DFT results

Task: estimate the DFT (r2SCAN) result for PbZnTe2 [P-4m2].
Answer: directionally averaged hole effective mass (harmonic mean) 0.406 mₑ

Q: What does PBE+D3(BJ) give for CdI2-type SnSe2 ((0001) biaxial strain, ε = +1%)?
A: The calculated band-gap energy is 0.3 eV.
As measured, unstrained SnSe2 (P-3m1) has a band gap of 1.02 eV.

Q: What does MACE-MPA-0 (machine-learned potential) give for Ba2ZrTiO6 [P4/mmm] (+2.4% biaxial strain in the (001) plane)?
A: The strain energy is 14.63 meV per atom and the average in-plane normal stress (+ tensile, − compressive) is 6.545 GPa.

Task: estimate the r2SCAN+D3(BJ) result for Cd2TiSiO6 [Fm-3m].
Answer: V/N 10 A^3/atom

Task: estimate the DFT (PBE) result for TiVO3 [R-3] (+2% biaxial strain in (11-20), no Poisson relaxation).
Answer: largest atomic spin magnetic moment 1.639 Bohr magnetons, strain energy 10.58 meV per atom and average in-plane normal stress (+ tensile, − compressive) 7.935 GPa

Task: estimate the PBE+D3(BJ) result for Ni3TeP3Cl3 [R3] (-1.6% [0001] uniaxial strain).
Answer: unit cell dimension a 5.842 Å, lattice parameter c 19.77 Å, calculated density 4.288 g cm⁻³, average distance from each atom to its closest neighbor 2.255 Å, d_min(Ni–first shell) 2.121 Å and maximum first-shell bond length around nickel 2.414 Å

Task: estimate the DFT (PBEsol) result for 10H-ZnS [P63mc] (-3% [1-100] uniaxial strain).
Answer: directionally averaged hole effective mass (harmonic mean) 0.398 mₑ, strain energy 5.443 meV per atom and applied uniaxial stress (σ > 0 for tension) -2.770 GPa
In experiments on unstrained ZnS (phase not stated), the hole mass is 0.58 m_e (300 K, zincblende and wurtzite not distinguished).

Task: estimate the HSEsol result for monoclinic wolframite ScNbO4 (+2% biaxial strain in (001), no Poisson relaxation).
Answer: calculated band-gap energy 4.9 eV
As measured, unstrained ScNbO4 (monoclinic wolframite-type, P2/c) has a band gap of 4.8 eV (powder, UV-vis diffuse reflectance).